Task: estimate the r2SCAN meta-GGA result for W<sub>2</sub>CoNiSi<sub>2</sub> in Ama2.
Answer: bulk modulus 292 GPa

Task: estimate the r2SCAN+U result for K3V3O8 in P-3m1.
Answer: net moment 0.00 μB per atom

Task: estimate the r2SCAN+rVV10 result for Ti<sub>2</sub>CO<sub>2</sub> in R-3m.
Answer: net moment 0.00 μB per atom

Q: What does r2SCAN meta-GGA give for CrFeAs<sub>2</sub> in P2<sub>1</sub>/m?
A: The energy of formation is -0.20 eV per atom.

Task: estimate the r2SCAN meta-GGA result for RuIO<sub>6</sub> in R-3.
Answer: volume 11.2 Å³ per atom

Q: What does r2SCAN meta-GGA give for MnNpF<sub>6</sub> in P2<sub>1</sub>/m?
A: The energy of formation is -3.57 eV per atom.

Q: What does HSE06 hybrid DFT give for RbNaCu2O4 in P-1?
A: The calculated least direct gap is 3.02 eV.

Q: What does r2SCAN meta-GGA give for TiSnTe in P4/nmm?
A: The net moment is 0.00 μB per atom.

Task: estimate the r2SCAN+rVV10 result for K2PtAs2 in Cmmm.
Answer: shear modulus 13 GPa and Young's modulus 34 GPa

Q: What does r2SCAN meta-GGA give for MnPt<sub>6</sub>In in Fm-3m?
A: The density is 17.80 g/cm³, the energy above competing phases is 22 meV/atom, the cohesive energy is 5.42 eV/atom and the states at Fermi level is 0.93 per eV per atom.

Q: What does r2SCAN+U give for Ag1 F5 Mn1 in C2/c?
A: The largest atomic moment is 2.92 μB, the magnetisation is 0.36 T, the size of the spin polarisation at Fermi level is 100 % and the lead of parallel spins over the best other order is 29 meV per magnetic atom.

Q: What does HSE06 hybrid DFT give for ThTaN<sub>3</sub> in Pnma?
A: The calculated least direct gap is 1.53 eV.

Q: What does DFT (PBE) give for Sc<sub>2</sub>Ir<sub>5</sub>GeB<sub>2</sub> in P4/mbm?
A: The net moment is 0.00 μB per atom.

Task: estimate the r2SCAN+U result for Ag<sub>2</sub>NiF<sub>8</sub> in P-1.
Answer: energy of formation -1.49 eV per atom

Task: estimate the r2SCAN meta-GGA result for PtCu2Te in F-43m (no spin).
Answer: calculated band gap 0.00 eV

Task: estimate the r2SCAN+D4 result for NHS<sub>2</sub>F<sub>6</sub> in P1.
Answer: density 2.29 g/cm³

Q: What does PBE0 give for K<sub>2</sub>MgF<sub>4</sub> in I4/mmm?
A: The calculated band gap is 9.46 eV.

Task: estimate the HSE06 hybrid DFT result for LiBe<sub>4</sub>AlN<sub>4</sub> in C2/c.
Answer: calculated band gap 5.62 eV

Q: What does r2SCAN+D4 give for LiOH·4H2O in P1?
A: The strongest Raman line above 50 cm⁻¹ is 3286 cm⁻¹, the scattering efficiency of the strongest Raman line above 50 cm⁻¹ is 50.8 10⁻⁹ per cm and steradian, the scattering efficiency of all the Raman lines above 50 cm⁻¹, longitudinal ones aside is 265.3 10⁻⁹ per cm and steradian, the share of the strongest Raman line in the area of all above 50 cm⁻¹, longitudinal ones aside is 19 % and the highest vibration at Γ, without the longitudinal shift is 3731 cm⁻¹.

Q: What does r2SCAN meta-GGA give for LiVO<sub>2</sub>F<sub>2</sub> in P2<sub>1</sub>/c?
A: The volume is 10.3 Å³ per atom.

Task: estimate the r2SCAN meta-GGA result for FeCoRuP in P4/nmm.
Answer: volume 11.9 Å³ per atom

Q: What does optB86b-vdW give for Sr<sub>3</sub>InGeI<sub>5</sub> in P3m1?
A: The volume is 40.5 Å³ per atom.

Q: What does r2SCAN+rVV10 give for SeO<sub>2</sub> in Pmc2<sub>1</sub>?
A: The volume is 15.5 Å³ per atom.
Measurements on SeO2 (P42/mbc) find a volume of 14.58 Å³/atom (139 K, diffraction).

Q: What does r2SCAN0 give for B<sub>4</sub>O<sub>4</sub>F<sub>4</sub> in I4/mmm?
A: The volume is 13.5 Å³ per atom.